| Crystal | Space group | Case | Method | Remark | Result | lab value |
|---|---|---|---|---|---|---|
| AlN in the flat-layer P6_3/mmc-type hexagonal structure (planarity imposed), with Li on 2.08% and Hf on 4.17% of cation sites | - | stress-free, one quasi-random Al45Hf2LiN48 cell | r2SCAN meta-GGA | not checked against measurements | lattice constant a 3.315 Å; lattice constant c 4.176 Å | - |
| cubic zinc-blende Zn0.67Mg0.33O with Ce substituted on 2.08% of the cation sites and 2.08% of the cation sites left vacant for charge compensation | - | stress-free, one quasi-random Zn30Mg16CeO48 cell | DFT (PBEsol) | not checked against measurements | lattice constant a 4.557 Å | - |
| w-ZnO:Be with Be at 8.33% of cation sites | - | (0001) film at +3% biaxial strain, one quasi-random Zn44Be4O48 cell | r2SCAN meta-GGA | not checked against measurements | lattice constant a 3.284 Å; lattice constant c 4.979 Å | - |
| Bi/Sc co-doped BaTiO3 perovskite (1 Bi replacing Ba and 1 Sc replacing Ti per 8 f.u.) | - | one quasi-random cell, stress-free, space group R3m, pseudocubic axes a ≤ b ≤ c | DFT (PBEsol) | not checked against measurements | lattice constant a 4.006 Å; lattice constant b 4.006 Å; lattice constant c 4.006 Å; volume per formula unit 64.30 Å³; mean bond angle at the anions that join octahedra 171.0 degrees; largest deviation of a cell angle from 90° 0.3 degrees | - |
| AlN in the flat-layer P6_3/mmc-type hexagonal structure (planarity imposed), with Mg on 8.33% and Ti on 8.33% of cation sites | - | clamped to the wurtzite phase's (0001) plane at +2% biaxial strain, one quasi-random Al40Mg4Ti4N48 cell | DFT (PBEsol) | not checked against measurements | lattice constant a 3.219 Å; lattice constant c 4.311 Å | - |
| polar o-HfO2 co-doped on the cation sublattice with Ca (3.12%) and W (3.12%) | - | stress-free, one quasi-random Hf30CaWO64 cell | HSE06 hybrid DFT | not checked against measurements | lattice constant a 5.255 Å; lattice constant b 5.039 Å; lattice constant c 5.069 Å | - |
| sphalerite-type Al0.75Sc0.25N with 2.08% Si occupancy of the cation sites and 2.08% C occupancy of the anion sites | - | stress-free, one quasi-random Al35Sc12SiCN47 cell | r2SCAN meta-GGA | not checked against measurements | lattice constant a 4.496 Å | - |
| Al0.75Sc0.25N, layered hexagonal, buckling suppressed by constraint, Si dopant on 6.25% and compensating V_cation on 2.08% of cation sites | - | clamped to the wurtzite phase's (0001) plane at -1% biaxial strain, one quasi-random Al32Sc12Si3N48 cell | DFT-LDA | not checked against measurements | lattice constant a 3.162 Å; lattice constant c 4.474 Å | - |
| layered hexagonal (held flat) AlN with Ca on 8.33% of the cation sites and Zr on 8.33% of the cation sites | - | clamped to the wurtzite phase's (0001) plane at -1% biaxial strain, one quasi-random Al40Ca4Zr4N48 cell | r2SCAN+rVV10 | not checked against measurements | lattice constant a 3.174 Å; lattice constant c 4.631 Å | - |
| anatase TiO2 supercell of 16 formula units with 1 Sb substituting for Ti and 1 N for O | - | lowest arrangement found, stress-free, space group Pm, the ideal anatase cell's axes a ≤ b | DFT-LDA | not checked against measurements | lattice constant a 3.749 Å; lattice constant b 3.758 Å; lattice constant c 9.541 Å; volume per formula unit 33.61 Å³ | - |
| Ruddlesden-Popper Sr5Ti4O13 in which potassium occupies 2 of the Sr sites and tantalum occupies 2 of the Ti sites in each 2-formula-unit cell | - | lowest arrangement found, stress-free, space group C2, the ideal Ruddlesden-Popper cell's axes a ≤ b | r2SCAN+rVV10 | not checked against measurements | lattice constant a 3.904 Å; lattice constant b 3.904 Å; lattice constant c 36.580 Å; volume per formula unit 278.73 Å³; mean bond angle at the anions that join octahedra 171.4 degrees | - |
| ZnO in the NaCl (B1) structure with 4.17% aluminum on the metal sites and compensating metal vacancies on 2.08% of them | - | stress-free, one quasi-random Zn45Al2O48 cell | r2SCAN+rVV10 | - | lattice constant a 4.242 Å | - |
| BaZrO3 perovskite with 2 Er on Zr sites and 1 oxygen vacancy per 8 f.u. | - | lowest arrangement found, stress-free, space group Pmm2, pseudocubic axes a ≤ b ≤ c | DFT (PBEsol) | not checked against measurements | lattice constant a 4.180 Å; lattice constant b 4.202 Å; lattice constant c 4.222 Å; volume per formula unit 74.16 Å³; mean bond angle at the anions that join octahedra 168.1 degrees | - |
| zinc blende ZnO with Na on 8.33% of the cation sites and Ga on 8.33% of the cation sites | - | stress-free, one quasi-random Zn40Na4Ga4O48 cell | r2SCAN+rVV10 | not checked against measurements | lattice constant a 4.565 Å | - |
| rs-AlN with 37.5 cation% Mg and 12.5 cation% W | - | stress-free, one quasi-random Al24Mg18W6N48 cell | DFT (PBEsol) | not checked against measurements | lattice constant a 4.201 Å | - |
| rocksalt SrO with 8 Sr replaced by Ba in a supercell of 16 formula units | - | one quasi-random cell, stress-free, space group P1, pseudocubic axes a ≤ b ≤ c | DFT (PBEsol) | not checked against measurements | lattice constant a 5.316 Å; lattice constant b 5.317 Å; lattice constant c 5.317 Å; volume per formula unit 37.57 Å³; largest deviation of a cell angle from 90° 0.2 degrees | - |
| CoPtO2 | R-3m | delafossite structure | DFT (PBEsol) | - | lattice constant a 2.810 Å; lattice constant c 17.712 Å | a = 2.82, c = 17.8 Å (delafossite) |
| wurtzite GaN co-doped with Ca (16.7% of cation sites) and Zr (16.7% of cation sites) | - | (0001) film at -2% biaxial strain, one quasi-random Ga32Ca8Zr8N48 cell | r2SCAN meta-GGA | not checked against measurements | lattice constant a 3.296 Å; lattice constant c 5.412 Å | - |
| AlN, layered hexagonal, buckling suppressed by constraint, Si dopant on 6.25% and compensating V_cation on 2.08% of cation sites | - | clamped to the wurtzite phase's (0001) plane at -2% biaxial strain, one quasi-random Al44Si3N48 cell | DFT-LDA | not checked against measurements | lattice constant a 3.018 Å; lattice constant c 4.504 Å | - |
| GaN in the flat-layer P6_3/mmc-type hexagonal structure (planarity imposed), with Mg on 8.33% and Ti on 8.33% of cation sites | - | clamped to the wurtzite phase's (0001) plane at 0% biaxial strain, one quasi-random Ga40Mg4Ti4N48 cell | r2SCAN+rVV10 | not checked against measurements | lattice constant a 3.204 Å; lattice constant c 4.904 Å | - |
| flat-held layered hexagonal Zn0.67Mg0.33O containing S substituents on 2.08% of anion sites | - | stress-free, one quasi-random Zn32Mg16O47S cell | DFT (PBEsol) | not checked against measurements | lattice constant a 3.452 Å; lattice constant c 4.406 Å | - |
| perovskite BaTiO3 with 1 Sr for Ba and 1 Zr for Ti in 8 formula units | - | one quasi-random cell, stress-free, space group R3m, pseudocubic axes a ≤ b ≤ c | r2SCAN+rVV10 | not checked against measurements | lattice constant a 4.021 Å; lattice constant b 4.021 Å; lattice constant c 4.021 Å; volume per formula unit 65.02 Å³; mean bond angle at the anions that join octahedra 172.8 degrees; largest deviation of a cell angle from 90° 0.2 degrees | - |
| La/Sc co-doped CaTiO3 perovskite (4 La replacing Ca and 4 Sc replacing Ti per 8 f.u.) | - | one quasi-random cell, stress-free, space group P1, pseudocubic axes a ≤ b ≤ c | DFT (PBEsol) | not checked against measurements | lattice constant a 3.919 Å; lattice constant b 3.929 Å; lattice constant c 3.930 Å; volume per formula unit 60.51 Å³ | - |
| ZB AlN containing 16.7% indium and 16.7% gadolinium (cation basis) | - | stress-free, one quasi-random Al32In8Gd8N48 cell | r2SCAN+rVV10 | not checked against measurements | lattice constant a 4.618 Å | - |